Simulation summary

SevenNet-0 (machine-learned potential) run on Na4TaSb3O12 (space group P-1, No. 2) finished: formation energy per atom = -1.87 eV per atom
DFT (PBEsol) run on ZrTiSi2 (space group Pmn21) finished: formation energy per atom = -0.92 eV per atom
MS2 run on 2H-tantalum disulfide (remark: doubtful: it includes the strain energy of another functional's geometry) finished: formation energy per atom = -1.09 eV per atom [lab value: formation enthalpy = -1.223 eV/atom (powder, Kubaschewski's thermochemical tables)]
SevenNet-0+D3(BJ) (machine-learned potential) run on Ti2SO (space group Imm2, No. 44) finished: formation energy per atom = -1.91 eV per atom
DFT (PBE) run on indium oxide (In2O3) (space group C2/m, No. 12) (remark: doubtful: it includes the strain energy of another functional's geometry) finished: formation energy per atom = -1.49 eV per atom [lab value: In2O3 (Ia-3): formation enthalpy = -930.9 kJ/mol (298 K)]
DFT (PBE) run on TiVO4 (space group Pc, No. 7) (remark: doubtful: it includes the strain energy of another functional's geometry) finished: formation energy per atom = -2.75 eV per atom
DFT (PBE) run on RuCuAl4 (space group R-3m, No. 166) finished: formation energy per atom = -0.26 eV per atom
SevenNet-0 (machine-learned potential) run on Ti5NbRu6 (space group I4/mmm) finished: formation energy per atom = -0.70 eV per atom
DFT (PBE) run on TiCrBr6, sheet (remark: doubtful: it includes the strain energy of another functional's geometry) finished: formation energy per atom = -1.12 eV per atom
r2SCAN+rVV10 run on chromium silicon telluride (CrSiTe3) (space group R-3, No. 148), sheet, 1-layer finished: formation energy per atom = -0.26 eV per atom
DFT-LDA run on orthorhombic SiP (space group Cmc21) (remark: doubtful: it includes the strain energy of another functional's geometry) finished: formation energy per atom = -0.14 eV per atom [lab value: formation enthalpy = -62 kJ/mol, or -0.321 eV/atom (298 K, relative to white phosphorus)]
PBE+D3(BJ) run on ZrSnSSe3 (space group Cm, No. 8) finished: formation energy per atom = -0.90 eV per atom
LAK run on W3GeSi5 (space group C2, No. 5) (remark: doubtful: it includes the strain energy of another functional's geometry) finished: formation energy per atom = -0.05 eV per atom
PBE+D3(BJ) run on zinc telluride (ZnTe) (remark: doubtful: it includes the strain energy of another functional's geometry) finished: formation energy per atom = -0.38 eV per atom [lab value: formation enthalpy = -0.65 eV/atom (298 K)]
MS2 run on TiGe2O6 (space group C222) (remark: doubtful: it includes the strain energy of another functional's geometry) finished: formation energy per atom = -2.03 eV per atom
DFT (PBE) run on Mg2Si (space group Fm-3m) (remark: doubtful: it includes the strain energy of another functional's geometry) finished: formation energy per atom = -0.09 eV per atom [lab value: formation enthalpy = -67 kJ/mol]
SevenNet-l3i5 (machine-learned potential) run on ordered FeSe0.5Te0.5 (space group P-6m2, No. 187) finished: formation energy per atom = -0.06 eV per atom
MACE-MPA-0 (machine-learned potential) run on Hf2VS6 (space group C2/m, No. 12), sheet, 1-layer (remark: doubtful: it includes the strain energy of another functional's geometry) finished: formation energy per atom = -1.30 eV per atom
DFT (r2SCAN) run on wurtzite MgO (space group P63mc) (remark: doubtful: it includes the strain energy of another functional's geometry) finished: formation energy per atom = -2.92 eV per atom [lab value: MgO (fcc, Fm-3m): formation enthalpy = -143.84 kcal/mol (298 K)]
RPBE run on RuRhAl2 (space group P4/mmm, No. 123) finished: formation energy per atom = -0.89 eV per atom
DFT (r2SCAN) run on Cd6S3TeSe2 (space group P31m, No. 157) (remark: doubtful: it includes the strain energy of another functional's geometry) finished: formation energy per atom = -0.72 eV per atom
MACE-MPA-0 (machine-learned potential) run on Al3PAsSb (space group Imm2, No. 44) finished: formation energy per atom = -0.38 eV per atom
MACE-MPA-0 (machine-learned potential) run on Rb2KScH6 (space group Fm-3m, No. 225) finished: formation energy per atom = -0.32 eV per atom
DFT (r2SCAN) run on GeBi2Se2Te2 (space group R-3m) (remark: doubtful: it includes the strain energy of another functional's geometry) finished: formation energy per atom = -0.01 eV per atom